DFT results

rhombohedral IKO$_{3}$ was studied in HSE, where its calculated direct band gap equals 3.95 eV, its mass density equals 3.85 g/cc and its decomposition energy ΔE$_{d}$ (compound minus competing phases) equals 7 meV/atom. Measurements on IKO3 (P1) find an optical gap of 4.02 eV (single crystal, 298 K, optical absorption edge) and a density of 3.89 g/cm³ (298 K).
dmitryivanovite (Al$_{2}$CaO$_{4}$) was studied in HSE, where its calculated direct band gap equals 6.27 eV and its mass density equals 2.98 g/cc. In experiments on it, the density is 2.98 g/cm³ (printed as relative density).
Ga2Se3 (space group C2221) was studied in HSE, where its calculated direct band gap equals 1.77 eV, its mass density equals 4.98 g/cc and its decomposition energy ΔE$_{d}$ (compound minus competing phases) equals 18 meV/atom. As measured, Ga2Se3 (α, sphalerite, F-43m) has a smallest direct gap of 2.1 eV.
Within PBE0, CsHNb$_{2}$O$_{5}$ (space group I4$_{1}$md) is found to have a calculated direct band gap of 4.90 eV and a mass density of 4.65 g/cc.
O$_{6}$P$_{4}$S$_{4}$ (space group I$\bar{4}$c2) was studied in HSE, where its calculated direct band gap equals 5.19 eV.
cubic NaO$_{3}$Ta was studied in HSE, where its calculated direct band gap equals 4.55 eV. Measurements on NaO3Ta (orthorhombic, Pnma) find a band gap of 4.1 eV (direct).
CrFO$_{2}$Sn (space group P4mm) was studied in HSE, where its calculated direct band gap equals 2.59 eV.
Within HSE, AlLiS$_{2}$ (space group I$\bar{4}$2d) is found to have a calculated direct band gap of 4.59 eV.
CsCuLa$_{2}$Se$_{4}$ (space group Cmcm) was studied in HSE, where its calculated direct band gap equals 1.90 eV.
Within HSE, perovskite MnO$_{3}$Sm (remark: 4f levels left out) is found to have a calculated direct band gap of 2.88 eV.
Within HSE, PbLaOF3 (space group R3m) is found to have a calculated direct band gap of 5.26 eV.
Within r2SCAN+rVV10, GaInS$_{3}$ (space group P3m1) is found to have a calculated direct band gap of 1.51 eV. When GaInS3 (P61) is measured, the band gap is 2.73 eV (imaging spectroscopic ellipsometry).